wurtzite cadmium selenide, +1.5% strain applied along the [11-20] axis by LDA -> mean atomic volume 27.4 Å3/atom; vs measured: unstrained CdSe (P63mc): volume = 28.05 Å³/atom (diffraction)
W4Se7Te (P3m1), under biaxial strain of -1% in the (0001) plane by GFN1-xTB (tight binding) -> strain energy per atom 2.412 meV atom⁻¹, average in-plane stress (tensile positive) -2.099 GPa